a Mg2PCl(11-20) slab (space group P3m1, trigonal) (11.9 Å thick) was studied in DFT (PBE), where its calculated energy gap equals 1.54 eV.
Within AM05, Si_Ge^{0} (site 6 of 6) in SnSi5Ge6 (space group Pm, monoclinic) (24 atoms per supercell) is found to have a calculated largest eigenvalue gap in the neighborhood of the Fermi level of 0.369 eV and a calculated occupied-unoccupied gap of 0.369 eV.
Within MEAM (force field), a manganese(111) slab (space group Fm-3m, cubic) (18.2 Å thick) is found to have an E_surf of 1.33 J m⁻².
Within DFT (PBE), In_Ga^{0} in In2AlGaN4 (space group Pm, monoclinic) (supercell size: 32 atoms, reference: pure elements) (remark: doubtful: it includes the strain energy of another functional's geometry) is found to have an energy of formation of 1.97 eV.
ThAl3 (space group P6_3/mmc, hexagonal) was studied in MACE-MPA-0 (machine-learned potential), where its Hill shear modulus equals 42.37 GPa, its aggregate Young's modulus Y (VRH) equals 111.1 GPa, its elastic stiffness coefficient c11 equals 135.5 GPa, its elastic stiffness coefficient c12 equals 75.74 GPa, its elastic stiffness coefficient c13 equals 75.41 GPa and its elastic stiffness coefficient c33 equals 163.9 GPa.
Within rSCAN, a neutral Al vacancy (site 4 of 4) in TiTaAl4 (space group Amm2) (36-atom cell, from the pure elements) (remark: doubtful: it includes the strain energy of another functional's geometry) is found to have an energy of formation of 2.27 eV.
WTiRu2O8 (space group Cmm2, orthorhombic) was studied in DFT (r2SCAN) (remark: doubtful: it includes the strain energy of another functional's geometry), where its formation energy per atom equals -2.01 eV atom⁻¹.
Within DFT (PBEsol), Au_Pt in B19 MoPt (12.5% Au doping) is found to have a lattice parameter a of 4.467 angstrom, a b-axis lattice constant of 2.728 angstrom, a unit cell dimension c of 4.922 angstrom, a ⟨d_NN⟩ (dopant site, 12-fold coordination) of 2.790 angstrom and a change in average atomic volume of 0.819 %.
Within HSE06@PBE, the (010) surface of SiO2 (space group Cc) (13.2 Å film) is found to have a calculated smallest direct gap of 3.489 eV. Measurements on bulk SiO2 (P42/mnm) find an optical gap of 8.75 eV (single crystal, 290 K, optical absorption threshold).
Within DFT-LDA, NaLiTaVO6 (space group R3) is found to have an electron band mass of 2.20 mₑ.
Ge_B in a sheet of boron phosphide (sublattice concentration 1/16) was studied in DFT (r2SCAN) (remark: doubtful), where its ionization potential equals 5.15 eV.
The (11-20) surface of Cd3SSeTe (space group P3m1) (4.4 Å film) was studied in DFT (PBE), where its ionization potential equals 5.72 eV.
Within DFT (PBE), a rock-salt scandium nitride(001) slab (15.8 Å thick) is found to have an E_surf of 1.18 J m⁻².
Within r2SCAN+rVV10, a freestanding sheet of rhombohedral boron nitride (2 layers thick) is found to have a mean NN distance of 1.443 angstrom, a distance between the outermost atomic planes of 3.293 angstrom and a mean interlayer spacing ⟨d⟩ of 3.291 angstrom.
an ordered InP0.5Sb0.5(11-20) slab (space group P3m1, trigonal) (4.4 Å thick) was studied in DFT (PBE), where its E_surf equals 0.28 J m⁻².
Within DFT (PBE), a MgCdZn2O4(11-20) slab (space group P3m1, trigonal) (5.0 Å thick) is found to have a mean NN distance of 1.957 angstrom, a film thickness measured between the outermost atomic centers of 3.783 angstrom and a minimum nearest-neighbour distance of 1.892 angstrom.